Task: estimate the PBE0@PBE result for a ferroelectric LiO₃Ta(112̄0) slab (10.3-Å-thick slab).
Answer: conduction band minimum below the vacuum level 2.4 eV

Q: What does r2SCAN+D3(BJ)-ATM+SOC give for Pt4Te7S (P3m1)?
A: The density of electronic states g(E) within roughly 0.4 eV on either side of the Fermi level is 0.370 states/eV per atom.

Q: What does WC give for a CaF₂HgI₂(112̄0) slab (R3̄m) (7.8-Å-thick slab)?
A: The theoretical Eg (direct) is 2.330 eV.

Experimentally, Ir (Fm-3m) has a volume of 14.15 Å³/atom (diffraction).
Q: What does DFT-r2SCAN give for face-centered cubic Ir?
A: The mean atomic volume is 14 Å3/atom.

Task: estimate the HSE06@PBE result for a sheet of MoSSe (Cm) (1 layer).
Answer: conduction band minimum below the vacuum level 3.6 eV

Q: What does DFT (LDA) give for an Al₄As₃F₃(0 1 0) slab (Cm) (7.9-Å-thick slab)?
A: The ionization potential (IP) is 5.7 eV.

Task: estimate the DFT-PBE result for Zn replacing Hg in MgPtHgSi (magnesium platinum mercury silicide) (P6₃mc) (1-in-8 replacement).
Answer: density of electronic states g(E) within roughly 0.4 eV on either side of the Fermi level 0.348 states/eV per atom

Task: estimate the MS2 result for Cl replacing Te in a sheet of HfSeTe (x_Cl = 25%) (remark: doubtful).
Answer: work function 4.5 eV